First-principles data

[RPBE+D3] HAsTe3 in R-3: density of states within about 0.2 eV of the Fermi energy = 0.487 states/eV per atom
[r2SCAN meta-GGA] Ta3Nb2VN6 in P3, -1.2% biaxial strain in the (0001) plane: a = 5.109 Å, lattice constant c = 5.762 Å, D_calc = 11.01 g/cc, ⟨d_NN⟩ = 2.054 Å, min. Nb–1NN distance = 2.026 Å, distance from Nb to its farthest first-shell neighbor = 2.139 Å
[MACE-MPA-0 (machine-learned potential)] Al2GaSb3 in I-4m2, uniaxial strain ε = +0.5% along [001]: lowest q = 0 optical phonon frequency ν_opt (minus sign if imaginary) = 59.63 cm-1
[r2SCAN meta-GGA] cubic perovskite silver tantalate, biaxial ε_∥ = -1%, (001) plane (remark: doubtful): orientationally averaged effective hole mass (harmonic average) = 1.596 m₀
[DFT (PBEsol)] AlGa3N4 in P3m1, uniaxial strain ε = -0.8% along [0001]: volume per atom = 11.1 A^3/atom
[MACE-MPA-0 (machine-learned potential)] RuMnAs in P-62m, biaxial ε_∥ = -2%, (0001) plane: volume per atom = 14.7 A^3/atom; vs experimental value: unstrained RuMnAs (P-62m): volume 14.76 Å³/atom (diffraction)
[GW (G₀W₀@PBE)] HgMgCl4 in P-4m2, pressure: 1 GPa: calculated bandgap = 3.89 eV
[r2SCAN meta-GGA] InScAsCl in R3m, on the lattice of InGaAsCl: average electron effective mass = 0.51 m₀
[DFT (PBE)] MnMg3Te4 in P-4m2, biaxial ε_∥ = +1.5%, (001) plane: maximum site-projected spin moment = 4.180 μB, E_strained − E_unstrained = 1.581 meV per atom, mean biaxial stress (tension positive) = 0.508 GPa
[DFT (PBE)] MgGaInO4 in R3m: volume per atom = 12.3 A^3/atom
[DFT (PBEsol)] PdPtTe2Se2 in Pm, uniaxial strain ε = +2.4% along [010]: volume per atom = 21.8 A^3/atom
[PET-OMat-S (machine-learned potential)] FeCo2Cu in P4/mmm: volume per atom = 11.3 A^3/atom
[revPBE] Zn2CdMg3S6 in P3m1, lattice parameters set to Mg3CdZn2Se6 values: orientationally averaged effective hole mass (harmonic average) = 0.652 m₀
[DFT-LDA] MoMnN2 in P63/mmc: a = 2.799 Å, lattice constant c = 10.38 Å, D_calc = 8.440 g/cc, ⟨d_NN⟩ = 2.052 Å
[r²SCAN+D3(BJ)] tantalum(V) oxide in Pmmn, biaxial ε_∥ = -0.5%, (100) plane: average electron effective mass = 0.49 m₀
[DFT (PBE)] SnMg3Si2N6 in P31m, biaxial ε_∥ = +1%, (11-20) plane: volume per atom = 12.2 A^3/atom